orthorhombic Nb$_{2}$S$_{5}$ (Pbam) by PBEsol (remark: without LO-TO splitting) → top zone-centre optical mode 484 cm⁻¹
Ga4TeSeS2 (#156) by LDA (remark: without LO-TO splitting) → top zone-centre optical mode 328 cm⁻¹
rhombohedral SrSc$_{2}$TiO$_{6}$ (R32) by LDA (remark: doubtful) → directional harmonic mean hole mass ⟨1/m$_{h}$*⟩⁻¹ 1.527 mₑ
tetragonal AuMnAs (P4/nmm) by PBE (remark: not the ground state) → crystallographic density D$_{x}$ 10.07 g cm⁻³, nearest-neighbor distance averaged over all atoms 2.596 angstrom, cell length a 3.765 angstrom, unit-cell parameter c 7.604 angstrom, average of the 12 shortest interatomic distances from the Au site 2.988 angstrom
tetragonal Ba$_{2}$TiPbO$_{6}$ (I4/m), at the lattice parameters of Ba$_{2}$ZrPbO$_{6}$ by PBEsol (remark: doubtful) → static relative permittivity 198.8
triclinic Si$_{9}$Ge$_{3}$N$_{16}$ (P1) by r2SCAN (remark: without LO-TO splitting) → top zone-centre optical mode 1033 cm⁻¹
SnPtSe4, sheet, +2.4% uniaxial strain in its plane, at right angles to a shortest lattice vector by LDA → ionization energy 5.56 eV
RbMg2AsSe (I-4m2) by PET-OMAD-S+D3(BJ) (machine-learned potential) → heat of formation -0.67 eV atom⁻¹
trigonal Al$_{4}$TeSe$_{2}$S (P3m1), +0.8% uniaxial deformation along [1$\bar{1}$00] by PBE+D3(BJ) → mean atomic volume 25.3 Å^3/atom
Ge2Si (I-4m2), -1% biaxial strain in the (110) plane by r2SCAN → cell length a 3.948 angstrom, unit-cell parameter c 16.55 angstrom, crystallographic density D$_{x}$ 4.464 g cm⁻³, nearest-neighbor distance averaged over all atoms 2.401 angstrom, shortest Ge–neighbor distance in the first coordination shell 2.394 angstrom, longest Ge bond length in the first coordination shell 2.432 angstrom
Cd7Si (P4/mmm) by PBEsol → crystallographic density D$_{x}$ 8.261 g cm⁻³
tetragonal HfZrGe$_{2}$O$_{8}$ (I$\bar{4}$) by PBE (remark: doubtful) → directional harmonic mean hole mass ⟨1/m$_{h}$*⟩⁻¹ 1.481 mₑ
ordered inverse spinel Mg$_{2}$TiO$_{4}$, -1.5% equibiaxial strain in (001) by PET-OMat-S (machine-learned potential) → ΔE vs. the undeformed cell 2.988 meV per atom, ⟨σ$_{∥}$⟩ (tension positive) -2.984 GPa
trigonal VSn$_{2}$S$_{6}$ (P$\bar{3}$m1), +2% equibiaxial strain in (0001) by LDA → magnetic moment per atom 0.12 μB/atom
hexagonal Cd$_{2}$Cl$_{3}$Br (P$\bar{6}$m2) by r2SCAN (remark: without LO-TO splitting) → top zone-centre optical mode 296 cm⁻¹
Sc3AlGe (Pm-3m) by PBE → heat of formation -0.14 eV atom⁻¹
trigonal LaSc$_{3}$O$_{6}$ (P3m1), at the lattice parameters of LaY$_{3}$O$_{6}$ by r2SCAN → calculated minimum direct band gap 3.446 eV
rhombohedral ZrSn$_{3}$S$_{8}$ (R$\bar{3}$m), +0.8% uniaxial deformation along [0001] by r2SCAN+D3(BJ)-ATM (remark: doubtful) → directional harmonic mean hole mass ⟨1/m$_{h}$*⟩⁻¹ 0.862 mₑ
orthorhombic PbPd$_{2}$O$_{3}$ (Cmmm) by MACE-MPA-0 (machine-learned potential) (remark: without LO-TO splitting) → top zone-centre optical mode 599 cm⁻¹
monoclinic Sc$_{3}$AlN$_{4}$ (C2/m) by PET-OMat-S (machine-learned potential) → mean atomic volume 10.8 Å^3/atom
monoclinic InGa$_{3}$As$_{4}$ (Cc) by SevenNet-0+D3(BJ) (machine-learned potential) → mean atomic volume 24.2 Å^3/atom
monoclinic MgZnSi$_{2}$O$_{6}$ (C2/c) by PBEsol → average electron effective mass 0.45 mₑ
KF (Fm-3m), +1.2% biaxial strain in the (111) plane by PBE → mean atomic volume 20.2 Å^3/atom; vs experiment: unstrained KF (Fm-3m): volume 19.11 Å³/atom (diffraction)
Na4CuPdF8 (P-1), +2.4% biaxial strain in the (001) plane by PBEsol → mean atomic volume 13.1 Å^3/atom
tetragonal Hg$_{2}$ZnS$_{3}$ (I$\bar{4}$m2) by Stillinger-Weber (force field) → second-order elastic constant C$_{44}$ 20.33 GPa, Voigt-Reuss-Hill Poisson ratio ν$_{VRH}$ 0.367, polycrystalline longitudinal sound velocity 3.927 km/s, transverse sound velocity v$_{t}$ of the polycrystalline aggregate 1.797 km/s, θ$_{D}$^el 211.4 K
orthorhombic GaIn$_{2}$As$_{3}$ (Cmcm) by PBEsol → longest In bond length in the first coordination shell 2.849 angstrom
tetragonal BaPbTi$_{2}$O$_{6}$ (P4mm) by LDA → calculated minimum direct band gap 2.139 eV
InSb-I by PBE0 → calculated bandgap energy 0.72 eV; vs experiment: band gap 0.23 eV (zinc blende, literature experimental data extrapolated to 0 K)
tetragonal CrSO$_{6}$ (I4/mmm), at 7.5 GPa by PBEsol → mean atomic volume 9.7 Å^3/atom
Cd4Hg4S7Se (Pm), -0.5% biaxial strain in the (001) plane by RPBE → mean atomic volume 27.3 Å^3/atom
gamma''-FeN, -0.8% uniaxial deformation along [110] by PBEsol → lowest optical-branch frequency at the BZ center (negative for an imaginary mode) 649.7 cm⁻¹
cubic Mg$_{3}$Lu (Pm$\bar{3}$m) by PBEsol → incompressibility 43 GPa